Calculated properties

Q: What does DFT (PBEsol) give for intermetallic RuIn$_{3}$ (P4$_{2}$/mnm)?
A: The V/N is 22 Å³ per atom.

Q: What does DFT (PBEsol) give for GaAl$_{3}$N$_{3}$As (P3m1) (-0.8% biaxial strain parallel to (0001))?
A: The V/N is 13 Å³ per atom.

Task: estimate the DFT (r2SCAN) result for In2AlP2As (P3m1) (+0.5% biaxial strain in the (0001) plane).
Answer: V/N 25 Å³ per atom

Q: What does TM give for intermetallic Sr$_{8}$RuIr$_{3}$ (Pm-3m) (-1% uniaxial deformation along [111])?
A: The V/N is 31 Å³ per atom.

Task: estimate the DFT (PBEsol) result for HfTi2C3 (P3m1).
Answer: V/N 13 Å³ per atom

Task: estimate the DFT (r2SCAN) result for YInO2S (P4mm).
Answer: V/N 18 Å³ per atom

Task: estimate the LAK result for ordered In$_{0.5}$Al$_{0.5}$N (P3m1).
Answer: V/N 13 Å³ per atom

Task: estimate the DFT (r2SCAN) result for ordered ScAl$_{0.5}$Ga$_{0.5}$WO$_{6}$ (P-3).
Answer: V/N 11 Å³ per atom

Q: What does r²SCAN+rVV10 give for niobium fluoride (NbF$_{4}$) (I4/mmm) (-2% uniaxial deformation along [100])?
A: The V/N is 13 Å³ per atom.

Measurements on TiC (Fm-3m) find a volume of 10.13 Å³/atom (diffraction).
Task: estimate the DFT (r2SCAN) result for titanium carbide (TiC) (P-6m2).
Answer: V/N 11 Å³ per atom

Task: estimate the optB88-vdW result for Ti$_{2}$VCN$_{2}$ (I4/mmm).
Answer: V/N 9 Å³ per atom

Q: What does DFT (r2SCAN) give for intermetallic MgTiPt$_{2}$ (P4/mmm)?
A: The V/N is 15 Å³ per atom.